Task: estimate the GGA-PBE result for IrSbTe (P213) (non-spin-polarized).
Answer: atomic volume 23 Å³ per atom

Experimentally, V3Sn (P63/mmc) has a volume of 15.99 Å³/atom (diffraction).
Task: estimate the GGA-PBE result for D019 V3Sn.
Answer: atomic volume 16 Å³ per atom

When CaNiSi2O6 (C2/c) is measured, the volume is 10.88 Å³/atom (diffraction).
Task: estimate the r²SCAN+U result for CaNiSi2O6 clinopyroxene.
Answer: atomic volume 11 Å³ per atom

Measurements on AgO (C2/c) find a volume of 13.33 Å³/atom (diffraction).
Q: What does GGA-PBE give for silver(II) oxide (P42/mmc) (non-spin-polarized)?
A: The atomic volume is 15 Å³ per atom.

Q: What does r²SCAN give for BaGaSn (P3m1)?
A: The atomic volume is 32 Å³ per atom.

In the lab, Cu3PS4 (Pmn21) shows a volume of 17.52 Å³/atom (diffraction).
Q: What does HSE give for Cu3PS4 (Pmn21)?
A: The atomic volume is 18 Å³ per atom.

Task: estimate the r²SCAN result for Y2Se3 (Fddd).
Answer: atomic volume 29 Å³ per atom

Q: What does r²SCAN+rVV10 give for KRhI4 (P2/c)?
A: The atomic volume is 38 Å³ per atom.

Task: estimate the r²SCAN+rVV10 result for SrAgPoF (P4/nmm).
Answer: atomic volume 23 Å³ per atom

Task: estimate the GGA-PBE result for TaTcSi (Pnma).
Answer: atomic volume 15 Å³ per atom

Task: estimate the HSE06+D3 result for Cu2GaI5 (C2).
Answer: atomic volume 31 Å³ per atom

Task: estimate the GGA-PBE result for Sc3Ti3Al2Ge2 (P4mm).
Answer: atomic volume 18 Å³ per atom

Q: What does r²SCAN+D3 give for (SOCl2)2(Cl2) (P2/c)?
A: The atomic volume is 26 Å³ per atom.

Task: estimate the r²SCAN result for Tl2W6Te3S3 (P-62m).
Answer: atomic volume 25 Å³ per atom

Task: estimate the r²SCAN+rVV10 result for MgCr3O6 (R3).
Answer: atomic volume 10 Å³ per atom

Q: What does r²SCAN give for BaSrO2 (P63/mmc)?
A: The atomic volume is 19 Å³ per atom.

Experiment gives MgS (Fm-3m) a volume of 17.61 Å³/atom (diffraction).
Q: What does r²SCAN give for rock-salt magnesium sulfide (Fm-3m)?
A: The atomic volume is 18 Å³ per atom.

Measurements on GdVO4 (I41/amd) find a volume of 13.63 Å³/atom (diffraction).
Task: estimate the r²SCAN result for GdVO4 (P3121).
Answer: atomic volume 16 Å³ per atom

Q: What does r²SCAN give for RhBC3N3 (Imma) (no spin)?
A: The atomic volume is 11 Å³ per atom.

Task: estimate the GGA-PBE result for RuVO4 (Cmmm).
Answer: atomic volume 10 Å³ per atom

Q: What does r²SCAN+rVV10 give for Cs2PtH2 (I4/mmm)?
A: The atomic volume is 25 Å³ per atom.

Q: What does GGA-PBE give for h-zirconium ruthenium phosphide (P-62m)?
A: The atomic volume is 15 Å³ per atom.

Task: estimate the r²SCAN result for MnFeCo2 (Fm-3m).
Answer: atomic volume 12 Å³ per atom

Q: What does r²SCAN+rVV10 give for Cs2AgAu (Fm-3m)?
A: The atomic volume is 39 Å³ per atom.

Q: What does r²SCAN+rVV10 give for Rb4Tl4ZnO5 (I-4)?
A: The atomic volume is 25 Å³ per atom.

Task: estimate the GGA-PBE result for CeNiSi2 (Cmcm).
Answer: atomic volume 17 Å³ per atom

Task: estimate the r²SCAN result for BaAlSbO (P63mc).
Answer: atomic volume 26 Å³ per atom

Task: estimate the r²SCAN+U result for VReBr6 (R3).
Answer: atomic volume 29 Å³ per atom

Task: estimate the r²SCAN+U+rVV10 result for V2F7 (Pna21).
Answer: atomic volume 14 Å³ per atom

Task: estimate the HSE result for LiTlO2 (I41/amd).
Answer: atomic volume 12 Å³ per atom

Q: What does r²SCAN give for HfZr5 (Pmmm)?
A: The atomic volume is 23 Å³ per atom.

Q: What does r²SCAN+U give for MgFeF6 (C2/m)?
A: The atomic volume is 12 Å³ per atom.